{"formula": "CoPd₃", "sg": "P4/nmm, no. 129", "expt.": "CoPd3 (alloy, Fm-3m): saturation moment per atom 0.85 μB (magnetic induction)", "xc": "DFT-r2SCAN", "magnetization M [Bohr magnetons per atom]": 0.75}